r2SCAN gives the (201) surface of Y5Sn4 in Cmce a surface energy of 1.1 J/m². r2SCAN predicts that a (02-21)-oriented ordered Sn₀.₉₃₇₅Si₀.₀₆₂₅S₂ surface in R-3m has an ionization potential of 5.7 eV. r2SCAN gives a (02-21)-oriented Al₃ZnHf₂ surface in R-3m a surface energy of 1.9 J/m². In experiments on TiSb2 (I4/mcm), the volume is 21.42 Å³/atom (293 K, diffraction). r2SCAN+rVV10 predicts that TiSb2 in I4/mcm has a volume of 21 Å³ per atom. r2SCAN gives MnCa₇Sr₂₄O₃₂ in R3m a bulk modulus of 93 GPa. r2SCAN predicts that Li2CaGd3Ru2O12 in P1 has a shear modulus of 62 GPa and a Young's modulus of 161 GPa. a calculation of effective masses (r2SCAN on HSE06's structure, without spin-orbit coupling) predicts that SnZn₂S₄ in I-4 has a density-of-states mass of the electrons of 0.24 mₑ, a density-of-states mass of the holes of 2.28 mₑ, a mean hole mass of 0.90 mₑ, an electrons' least distance to the next band, among the states near their edge of 1.34 eV, an electron mass in the lightest direction of 0.24 mₑ and an electron mass in the heaviest direction of 0.28 mₑ. r2SCAN predicts that a (010)-oriented Al₂Pr₂Ge surface in Immm has a surface energy of 0.7 J/m². PBEsol predicts that a (21-30)-oriented Sc₂GeN surface in P6₃/mmc has a surface energy of 1.6 J/m². r2SCAN gives VCdAgO₄ in Pnma a formation energy of -1.8 eV per atom. r2SCAN predicts that CaHPO4 in P1 has a bulk modulus of 80 GPa. G0W0@r2SCAN (with r2SCAN's spin-orbit coupling added) predicts that orthorhombic sodium metatantalate in Pnma has a calculated least direct gap by G0W0 with spin-orbit coupling of 4.51 eV and a calculated excess of the least direct gap over the band gap by G0W0 with spin-orbit coupling of 0.00 eV.